First-principles data

YBiMn2O7 in Imma
functional: DFT (r2SCAN)
magnetization M: 0.5 μB per atom

Cs₂PbO₃ in Cmcm
functional: DFT (r2SCAN)
volume per atom: 23 Å³ per atom

CaAl2Si2 in P-3m1
functional: DFT (PBEsol)
remark: without LO-TO splitting
maximum zone-center phonon frequency (no LO-TO splitting): 389 cm-1

MnCoPtNi in Pmmm
functional: DFT (PBEsol)
mass density: 12.87 g/cm3
mean NN distance: 2.543 angstrom
lattice parameter along the a axis: 3.582 angstrom
cell parameter along the b axis: 3.610 angstrom
c: 3.669 angstrom
average Mn-site bond length (12 nearest neighbors): 2.560 angstrom

HfTiS4, sheet
functional: DFT (PBEsol)
theoretical lowest direct bandgap: 0.322 eV

Ba₂SnPbO₆ in Fm-3m, ε_biax = +1.6% in the (110) plane
functional: DFT (PBEsol)
energy difference ΔE with respect to the unstrained lattice: 5.734 meV atom⁻¹
average in-plane normal stress (+ tensile, − compressive): 3.937 GPa

ZnCdC₂O₆ in R-3
functional: PET-OMAD-S+D3(BJ) (machine-learned potential)
volume per atom: 10 Å³ per atom

α-caesium lead triiodide, under an applied pressure of 0.5 GPa
functional: PBEsol+D3
theoretical lowest direct bandgap: 0.955 eV

TaSi₅C₆ in P3m1
functional: GFN1-xTB (tight binding)
volume per atom: 12 Å³ per atom

InGaAlAs3 in P3m1, -3% biaxial strain in the (0001) plane
functional: B3LYP
theoretical E_gap: 1.0 eV

ordered HgCl₀.₅I₀.₅ in I4mm, +1% [110] uniaxial strain
functional: SevenNet-0+D3(BJ) (machine-learned potential)
energy difference ΔE with respect to the unstrained lattice: 0.242 meV atom⁻¹
stress along the uniaxial loading direction (positive for tension): 0.242 GPa

AsP3 in Cm
functional: rVV10
lattice parameter along the a axis: 10.87 angstrom
cell parameter along the b axis: 3.448 angstrom
c: 4.588 angstrom
mass density: 3.244 g/cm3
mean NN distance: 2.294 angstrom
lattice parameter β (conventional cell): 92.24 deg

TaS₂ (tantalum disulphide), sheet
functional: DFT (PBEsol)
electron work function: 5.1 eV

CdSn₃O₄, sheet, lattice fixed to that of PbSn₃O₄
functional: HSE06@PBE
remark: doubtful
conduction band minimum below the vacuum level: 2.6 eV

Mg₃SSeTe in P3m1, -1% [11-20] uniaxial strain
functional: PBE+D3(BJ)
theoretical E_gap: 1.2 eV

ordered Ga₀.₇₅Al₀.₂₅N in Pm, shear strain of +3% between the [010] and [001] directions
functional: DFT (PBEsol)
theoretical lowest direct bandgap: 2.301 eV
lab value: Ga0.75Al0.25N (alloy, P63mc): band gap = 3.95 eV (film, 106 nm, 300 K, spectroscopic ellipsometry)

C40 chromium disilicide, +1.2% [0001] uniaxial strain
functional: DFT-LDA
hole effective mass (harmonic mean over directions): 1.029 m₀
energy difference ΔE with respect to the unstrained lattice: 1.950 meV atom⁻¹
stress along the uniaxial loading direction (positive for tension): 4.577 GPa
lab value: unstrained CrSi2 (C40, P6222): hole mass = 5 m_e (density-of-states, approximate)

ScLaBiFeO₆ in R3, -0.75% [0001] uniaxial strain
functional: SevenNet-l3i5 (machine-learned potential)
remark: not the ground state
energy difference ΔE with respect to the unstrained lattice: 0.237 meV atom⁻¹
stress along the uniaxial loading direction (positive for tension): -0.767 GPa

ordered Hf₀.₄Zr₀.₆N in I4/mmm
functional: DFT (PBEsol)
E_form: -2.0 eV atom⁻¹

Zn4CdS5 in I-4m2
functional: DFT (PBEsol)
remark: without LO-TO splitting
maximum zone-center phonon frequency (no LO-TO splitting): 329 cm-1

LaYAl₂O₆ in R32, ε_biax = -1.2% in the (0001) plane
functional: HSE06@PBE
theoretical E_gap: 6.6 eV

Ti₃SiSe₈ in C2/m
functional: SevenNet-0 (machine-learned potential)
lowest zone-center optical phonon frequency (negative if imaginary): -104.9 cm-1

C, sheet, +2% biaxial strain in its plane
functional: DFT (PBEsol)
mean in-plane stress (σxx + σyy)/2 (negative in compression): 7.754 N/m

TiSnSe₄, sheet, both in-plane lattice constants changed by +1.2%
functional: DFT (PBE)
mean NN distance: 2.623 angstrom
vertical distance between the top and bottom atoms: 3.122 angstrom
distance from tin to the closest atom in its first coordination shell: 2.729 angstrom
longest center-to-vertex distance in the Sn coordination polyhedron: 2.787 angstrom

ordered Si₀.₅Ge₂.₅N₄ in Pm, ε_biax = -2% in the (010) plane
functional: DFT (PBEsol)
remark: doubtful
hole effective mass (harmonic mean over directions): 1.326 m₀
energy difference ΔE with respect to the unstrained lattice: 13.38 meV atom⁻¹

BaCd₂S₃ in Cmmm, under an applied pressure of 2 GPa
functional: DFT (PBEsol)
volume per atom: 26 Å³ per atom

Pb₂SnTiO₆ in Fm-3m, ε_biax = -1.5% in the (001) plane
functional: DFT (PBEsol)
hole effective mass (harmonic mean over directions): 0.484 m₀
energy difference ΔE with respect to the unstrained lattice: 6.271 meV atom⁻¹
average in-plane normal stress (+ tensile, − compressive): -5.279 GPa

PbPtF6 in R-3m
functional: DFT (PBE)
E_form: -1.8 eV atom⁻¹

spinel cobalt ferrite
functional: DFT (r2SCAN)
spin polarisation near the Fermi level: 3.67 %
largest on-site spin moment: 4.025 μB

layered LiCoO2 in R-3m
functional: DFT (PBE)
remark: doubtful
εs: 17

BaPbSn₂O₆ in P4₂/mcm
functional: DFT (PBE)
hole effective mass (harmonic mean over directions): 1.450 m₀
relative energy vs. I-42m ordering: 5.466 meV atom⁻¹

NbW₃Se₈ in Imm2
functional: DFT-LDA
remark: doubtful: it includes the strain energy of another functional's geometry
E_form: -0.6 eV atom⁻¹